DFT results

HSE06+D3 predicts that C<sub>2</sub>H<sub>8</sub>N<sub>2</sub> (P2<sub>1</sub>/c) (at 2 GPa) has a lattice constant a of 4.785 Å, a lattice constant b of 4.895 Å, a lattice constant c of 6.826 Å, a density of 1.323 g/cm³, a mean distance to the nearest neighbour of 1.055 Å and a shortest distance from C to its first shell of neighbours of 1.092 Å. Measurements on C2H8N2 (P21/c) find a = 5.065, b = 7.181, c = 5.508 Å (224 K, X-ray diffraction, on the paper's own axes).
r2SCAN gives ZrNbGa (I4/mmm) (+1% uniaxial deformation along [110]) a lattice constant a of 3.872 Å, a lattice constant c of 15.19 Å, a density of 7.404 g/cm³, a mean distance to the nearest neighbour of 2.775 Å, a shortest distance from Nb to its first shell of neighbours of 2.723 Å and a longest distance from Nb to its first shell of neighbours of 2.814 Å.
PBEsol predicts that Na<sub>2</sub>PdS<sub>2</sub> (Cmc2<sub>1</sub>) has a lattice constant a of 3.536 Å, a lattice constant b of 10.32 Å, a lattice constant c of 10.81 Å, a density of 3.645 g/cm³ and a mean distance to the nearest neighbour of 2.551 Å.
r2SCAN gives vanadium monoselenide (P6<sub>3</sub>/mmc) (+0.8% uniaxial deformation along [1-100]) (remark: not the ground state) a lattice constant a of 3.809 Å, a lattice constant c of 6.187 Å, a density of 5.579 g/cm³, a mean distance to the nearest neighbour of 2.681 Å, a shortest distance from Se to its first shell of neighbours of 2.681 Å and a longest distance from Se to its first shell of neighbours of 2.689 Å. Experimentally, unstrained VSe (NiAs type, P63/mmc) has a = 3.58, c = 5.98 Å.
PBE+U predicts that SmMn<sub>4</sub>Cu<sub>3</sub>O<sub>12</sub> (Im-3) has a lattice constant a of 7.441 Å.
r2SCAN gives MnAu<sub>6</sub>Ag<sub>2</sub> (C2/m) ((100)-plane biaxial strain: +2.4%) a lattice constant a of 9.014 Å, a lattice constant b of 4.147 Å, a lattice constant c of 8.965 Å, a density of 15.23 g/cm³, a mean distance to the nearest neighbour of 2.831 Å and a shortest distance from Ag to its first shell of neighbours of 2.831 Å.
r2SCAN gives Pb<sub>2</sub>Sn<sub>2</sub>SeS<sub>3</sub> (Cmmm) a lattice constant a of 8.407 Å, a lattice constant b of 11.91 Å, a lattice constant c of 4.203 Å, a density of 6.527 g/cm³, a mean distance to the nearest neighbour of 2.954 Å and a shortest distance from Se to its first shell of neighbours of 3.007 Å.
HSE06+D3 predicts that MgSn<sub>2</sub>O<sub>3</sub> (C2/m) ((001)-plane biaxial strain: -2%) has a lattice constant a of 9.620 Å, a lattice constant b of 5.279 Å, a lattice constant c of 8.179 Å, a density of 5.311 g/cm³, a mean distance to the nearest neighbour of 2.051 Å and a shortest distance from Mg to its first shell of neighbours of 1.995 Å.
r2SCAN gives Sc<sub>4</sub>As<sub>2</sub>SbSe (P2/m) ((001)-plane biaxial strain: +3.6%) a lattice constant a of 7.086 Å, a lattice constant b of 4.078 Å, a lattice constant c of 6.722 Å, a density of 4.838 g/cm³, a mean distance to the nearest neighbour of 2.798 Å and a shortest distance from As to its first shell of neighbours of 2.763 Å.
HSE06 gives BaGe<sub>2</sub>As<sub>2</sub> (P4<sub>2</sub>mc) a lattice constant a of 7.839 Å, a lattice constant c of 8.700 Å, a density of 5.373 g/cm³, a mean distance to the nearest neighbour of 2.628 Å, a shortest distance from Ge to its first shell of neighbours of 2.423 Å and a longest distance from Ge to its first shell of neighbours of 2.591 Å. As measured, BaGe2As2 (P42mc) has a = 7.786, c = 8.664 Å (single crystal, X-ray diffraction) and a density of 5.37 g/cm³ (single crystal, measured density).
HSE06 gives CaZnCdTeO<sub>6</sub> (R3) a lattice constant a of 5.524 Å, a lattice constant c of 14.19 Å, a density of 5.864 g/cm³ and a mean distance to the nearest neighbour of 1.998 Å.
rVV10 predicts that C<sub>20</sub>H<sub>16</sub>Br<sub>4</sub>FeS<sub>8</sub>Se<sub>8</sub> (P-1) (+0.5% uniaxial deformation along [010]) has a lattice constant a of 6.630 Å, a lattice constant b of 8.163 Å, a lattice constant c of 33.14 Å, a density of 2.824 g/cm³, a mean distance to the nearest neighbour of 1.474 Å and a shortest distance from H to its first shell of neighbours of 1.091 Å.
HSE06+D3 gives In<sub>5</sub>Ga<sub>3</sub>Se<sub>7</sub>S (P3m1) a lattice constant a of 3.898 Å, a lattice constant c of 33.72 Å, a density of 5.120 g/cm³, a mean distance to the nearest neighbour of 2.557 Å, a shortest distance from Se to its first shell of neighbours of 2.499 Å and a longest distance from Se to its first shell of neighbours of 2.610 Å.
r2SCAN predicts that Sr<sub>2</sub>CoO<sub>3</sub>Cl (P4/nmm) (NM calculation) has a lattice constant a of 3.822 Å, a lattice constant c of 14.47 Å, a density of 4.992 g/cm³ and a mean distance to the nearest neighbour of 2.209 Å. In experiments on Sr2CoO3Cl (P4/nmm), a = 3.875, c = 14.188 Å (diffraction).
HSE06 predicts that silver aluminum sulfide (Pna2<sub>1</sub>) (+1.5% uniaxial deformation along [001]) has a lattice constant a of 6.599 Å, a lattice constant b of 7.992 Å, a lattice constant c of 6.556 Å, a density of 3.823 g/cm³, a mean distance to the nearest neighbour of 2.332 Å and a shortest distance from Ag to its first shell of neighbours of 2.561 Å. Experimentally, unstrained AgAlS2 (chalcopyrite, I-42d) has a density of 3.94 g/cm³.
r2SCAN predicts that Y<sub>6</sub>N<sub>5</sub>F (C2/m) has a lattice constant a of 6.007 Å, a lattice constant b of 10.40 Å, a lattice constant c of 5.997 Å, a density of 5.860 g/cm³, a mean distance to the nearest neighbour of 2.370 Å and a β of the conventional cell of 109.6 °.